First-principles data

| Formula | Symmetry | Case | Theory | Remark | Result | experimental value |
|---|---|---|---|---|---|---|
| GaAl2 | - | (001) film, about 9 Å thick ({111} on the underlying cubic axes) | DFT-LDA | - | electron work function 4.13 eV | - |
| L12 MnNi3 | - | neutral interstitial C atom, 32-atom cell, Ni-rich | MACE-MPA-0 (machine-learned potential) | - | E_form 0.06 eV | - |
| α-lead fluoride | - | (010) slab, 7.7 Å film | GGA-PBE | - | electron affinity (EA) 2.39 eV | - |
| body-centered cubic tantalum | - | (110) slab, 13.9 Å film | DFT-LDA | - | D(E) averaged from about 0.2 eV below to about 0.2 eV above EF 1.322 states/eV per atom | - |
| ordered WSi1.5Ge0.5 | Amm2 | neutral Si-on-W antisite defect (next to 2 Ge and 8 Si), 36-atom cell | LAK | - | D(E) averaged from about 0.4 eV below to about 0.4 eV above EF 0.206 states/eV per atom | - |
| NaAgO2 | C2/m | (100) slab, 8.4 Å film | PBEsol+D3(BJ) | doubtful: it includes the strain energy of another functional's geometry | γ_surf 0.67 J/m2 | - |
| Cd3Al2SnO8 | Cm | - | PBE0@PBE | - | calculated band gap Eg 2.92 eV | - |
| PtCoO2 | R-3m | - | GGA-PBE | - | lattice parameter a 2.853 Å; unit-cell edge length c 17.91 Å; calculated density 11.29 g/cm³; mean nearest-neighbor separation 1.938 Å; shortest interatomic distance 1.914 Å | a = 2.82, c = 17.8 Å (delafossite) |
| cadmium indate | I4_1/amd | O-site N, 1 in 16 | GGA-PBEsol | - | lattice parameter a 6.511 Å; unit-cell edge length c 9.237 Å; mean dopant–neighbour distance over the 4 closest atoms 2.187 Å; relative change in volume per atom 0.318 % | - |
| Hf2ZrS4Te2 | C2/m | free-standing 2D crystal, 2 layers | r²SCAN | - | electron affinity (EA) 5.07 eV | - |
| GePbCSn | P3m1 | (11-20) surface, 6.1 Å film | GGA-PBEsol | - | mean nearest-neighbor separation 2.191 Å; distance between the top and bottom atomic planes of the slab 4.715 Å; shortest interatomic distance 1.322 Å | - |
| dinickel germanide | P6_3/mmc | (10-10) slab, 10.5 Å film | GGA-PBE | - | D(E) averaged from about 0.2 eV below to about 0.2 eV above EF 0.703 states/eV per atom | - |
| NaBiCl4 | C2/m | sheet, 1 layer | r²SCAN | doubtful: it includes the strain energy of another functional's geometry | formation energy per atom -1.43 eV/atom | - |
| Al4HfZrC5 | R3m | neutral C vacancy (site 1 of 5), 33-atom cell | TPSS | - | D(E) averaged from about 0.4 eV below to about 0.4 eV above EF 0.141 states/eV per atom | - |
| tin disulfide | Fd-3m | (001) slab, 10.4 Å film | GGA-PBEsol | - | mean nearest-neighbor separation 2.525 Å; distance between the top and bottom atomic planes of the slab 8.258 Å; shortest interatomic distance 2.467 Å | - |
| Mg2PCl | R3m | Cl-site Te, under +1.2% of biaxial strain in the (0001) plane (on the ordered crystal's own axes), 1 in 7 | GGA-PBE | - | lattice parameter a 4.302 Å; unit-cell edge length c 20.50 Å; mean dopant–neighbour distance over the 4 closest atoms 2.816 Å; relative change in volume per atom 4.194 % | - |
| ordered Na0.5Li1.5CrO4 | C2/m | - | PBE0 | - | calculated band gap Eg 4.67 eV | - |
| ordered HfS1.5Se0.5 | P3m1 | - | rev-vdW-DF2 | - | calculated max. energy gap near EF 0.622 eV; calculated E_gap (HOMO-LUMO) 0.622 eV | - |
| ordered In0.5Al0.5N | P3m1 | (11-20) slab, 5.0 Å film | r²SCAN | - | mean nearest-neighbor separation 1.929 Å; distance between the top and bottom atomic planes of the slab 3.758 Å; shortest interatomic distance 1.780 Å | - |
| Ag6SbAsO8 | P23 | - | SevenNet-0 (machine-learned potential) | - | formation energy per atom -0.63 eV/atom | - |
| ScGaAl2O6 | R3 | neutral Al vacancy (site 1 of 2), 40-atom cell | GGA-PBEsol | - | average outward movement of the atoms coordinating the defect site 0.211 Å; maximum change in position of a host atom 0.244 Å | - |
| NiAs-type nickel(II) telluride | - | (11-20) slab, 4.0 Å film | GGA-PBE | doubtful | D(E) averaged from about 0.4 eV below to about 0.4 eV above EF 1.063 states/eV per atom | - |
| ordered Cs0.5Rb0.5Ag2I3 | Amm2 | I-site Te (site 4 of 4), 16.7% Te | GGA-PBEsol | - | lattice parameter a 5.877 Å; length of lattice vector b 10.53 Å; unit-cell edge length c 14.54 Å; mean dopant–neighbour distance over the 2 closest atoms 2.651 Å; relative change in volume per atom -1.006 % | - |
| CoNi4 | C2/m | (001) slab, 5.2 Å film | r²SCAN | doubtful: it includes the strain energy of another functional's geometry | γ_surf 2.57 J/m2 | - |